First-principles data

BN (F-43m)
functional: RPBE
hole mass (harmonic mean over directions): 0.526 m_e

AlBPSb (P3m1), +2.4% uniaxial strain along [0001]
functional: MACE-MPA-0 (machine-learned potential)
energy relative to the unstrained cell: 5.242 meV/atom
uniaxial stress, positive in tension: 3.458 GPa

YScGaN3 (P3m1)
functional: PET-MAD-S 1.6 (machine-learned potential)
shear modulus (Hill average): 82.92 GPa
Young's modulus (Hill average): 216.8 GPa
elastic constant C11: 345.9 GPa
elastic constant C12: 135.2 GPa
elastic constant C13: 87.23 GPa
elastic constant C33: 375.8 GPa

wurtzite zinc monoxide (P63mc), -2.4% biaxial strain in the (0001) plane, other dimensions held
functional: HSE06@PBE
theoretical band gap: 2.67 eV
measured: unstrained ZnO (adamantine, P63mc): band gap = 3.3 eV (300 K)

CaAl2Ge2 (P-3m1)
functional: PBE+D3(BJ)
volume: 21.0 Å³/atom
measured: volume = 21.68 Å³/atom (293 K, diffraction)

ordered Al0.5In0.5 (P4/mmm)
functional: PBE
remark: doubtful: it includes the strain energy of another functional's geometry
energy of mixing from Al and In in the Fm-3m structure: 176.8 meV/atom

Ruddlesden-Popper distrontium titanate
functional: PBEsol
theoretical band gap: 1.97 eV
measured: band gap = 3.33 eV (Ruddlesden-Popper n=1 layered perovskite, tetragonal, powder, UV-Vis diffuse reflectance)

zinc-blende InP (F-43m), at 2 GPa
functional: Vashishta (force field)
volume: 24.6 Å³/atom
measured: InP (F-43m) at ambient pressure: volume = 25.41 Å³/atom (diffraction)

BaPb2P2 (P-3m1)
functional: LDA
elastic constant C44: 25.18 GPa
Poisson's ratio (Hill average): 0.409

rutile-type rhodium(IV) oxide, at 1.5 GPa
functional: PBE
volume: 10.5 Å³/atom

Nb3Ag (Pm-3m)
functional: PBEsol
volume: 17.3 Å³/atom

SiC (P3m1)
functional: PBE+D3(BJ)
theoretical band gap: 0.82 eV
measured: SiC (4H, P63mc): band gap = 3.26 eV (below 5 K)

ordered Mg0.75Zn0.25O (I4/mmm), +2.4% biaxial strain in the (001) plane
functional: PBEsol
elastic constant C33: 308.9 GPa
elastic constant C44: 126.8 GPa
energy relative to the unstrained cell: 8.622 meV/atom
mean in-plane stress, positive in tension: 6.234 GPa
Poisson's ratio (Hill average): 0.221
longitudinal speed of sound in a polycrystal: 7.991 km/s

zinc-blende ZnSe (F-43m)
functional: GW (G0W0 from PBE)
theoretical smallest direct gap: 2.123 eV
measured: band gap = 2.58 eV (sphalerite, at Γ)

L12 YIn3, at 2 GPa
functional: PW91
density of states within about 0.2 eV of the Fermi level: 0.440 states/eV per atom

ordered In0.5Al0.5N (R3m)
functional: PBEsol
remark: without LO-TO splitting
highest zone-center phonon: 716 cm-1

LiPdAl2 (Fm-3m)
functional: r2SCAN
volume: 14.0 Å³/atom
measured: volume = 13.81 Å³/atom (diffraction)

antifluorite dilithium telluride
functional: LDA
electron effective mass: 0.35 m_e

Ge2SiC (P-4m2), +1.5% biaxial strain in the (001) plane
functional: r2SCAN
volume: 16.7 Å³/atom

rock salt lanthanum monoarsenide
functional: PBEsol
bulk modulus: 71 GPa
measured: bulk modulus = 92 GPa

Al3PAs2 (I-4m2)
functional: r2SCAN
hole mass (harmonic mean over directions): 0.298 m_e

NaPCO (R3m)
functional: PBEsol
electron effective mass: 1.52 m_e

WMoIrPt (Pmm2)
functional: r2SCAN
bulk modulus: 328 GPa

monocalcium silicate (R-3c)
functional: HSE06@PBE
theoretical band gap: 5.48 eV